Simulation summary

r2SCAN meta-GGA run on Au3In4Sn2 (space group I-4m2, No. 119) finished: unit-cell edge length a = 4.671 Å, lattice parameter c = 19.95 Å, mass density = 9.826 g/cc, mean nearest-neighbor separation = 2.859 Å, shortest interatomic distance = 2.856 Å
r2SCAN meta-GGA run on Ta4FeP (space group P4/mcc, No. 124), Pt_Fe, 1 in 4 finished: unit-cell edge length a = 6.122 Å, lattice parameter c = 5.069 Å, average nearest-neighbor distance at the 10-coordinate dopant site = 2.630 Å, volumetric strain based on volume per atom = 1.551 %
r2SCAN meta-GGA run on GaB4P4Sb (space group I-4, No. 82), C_P, 1 in 16 finished: unit-cell edge length a = 7.600 Å, lattice parameter c = 4.826 Å, average nearest-neighbor distance at the 3-coordinate dopant site = 1.684 Å, volumetric strain based on volume per atom = -2.362 %
DFT (PBEsol) run on Ni7Zn (space group Fm-3m, No. 225) finished: unit-cell edge length a = 6.975 Å
r2SCAN meta-GGA run on PbCdSe2 (space group P63mc, No. 186), Al_Pb, 1 in 8 finished: unit-cell edge length a = 4.236 Å, lattice parameter c = 15.74 Å, average nearest-neighbor distance at the 3-coordinate dopant site = 2.420 Å, volumetric strain based on volume per atom = -0.158 %
r2SCAN meta-GGA run on Cd2Zn4S3Se3 (space group Pmm2, No. 25), Te_Se (site 2 of 3), 1 in 6 finished: unit-cell edge length a = 4.030 Å, unit-cell parameter b = 4.045 Å, lattice parameter c = 17.26 Å, average nearest-neighbor distance at the 4-coordinate dopant site = 2.595 Å, volumetric strain based on volume per atom = 2.021 %
DFT (PBEsol) run on Cs2Hg3Ge2S8 (space group P-1, No. 2) finished: unit-cell edge length a = 6.584 Å, unit-cell parameter b = 7.797 Å, lattice parameter c = 9.064 Å; vs measured: a = 6.612 Å (on the paper's own axes)
r2SCAN meta-GGA run on Zr2RuZn (space group P4/mmm, No. 123), Os_Ru, 1 in 8 finished: unit-cell edge length a = 3.274 Å, lattice parameter c = 6.673 Å, average nearest-neighbor distance at the 8-coordinate dopant site = 2.827 Å, volumetric strain based on volume per atom = 0.070 %
r2SCAN meta-GGA run on ordered In0.6Ga0.4P (space group Imm2, No. 44) finished: unit-cell edge length a = 4.037 Å, unit-cell parameter b = 20.20 Å, lattice parameter c = 5.745 Å
HSE06 hybrid DFT run on K2NaLiTe2 (space group P-4m2, No. 115) finished: unit-cell edge length a = 4.956 Å, lattice parameter c = 8.019 Å, mass density = 3.063 g/cc, mean nearest-neighbor separation = 3.196 Å, average nearest-neighbor distance around K (CN = 9) = 3.663 Å
HSE06 hybrid DFT run on CsAcTe2 (space group R-3m) finished: unit-cell edge length a = 4.898 Å, lattice parameter c = 26.82 Å, mass density = 5.500 g/cc, mean nearest-neighbor separation = 3.487 Å, shortest interatomic distance = 3.355 Å
r2SCAN meta-GGA run on Pt2Te3 (space group C2/m, No. 12), Ag_Pt (next to 6 Te), 1 in 12 finished: unit-cell edge length a = 6.998 Å, unit-cell parameter b = 4.039 Å, lattice parameter c = 17.76 Å, average nearest-neighbor distance at the 6-coordinate dopant site = 2.836 Å, volumetric strain based on volume per atom = 0.091 %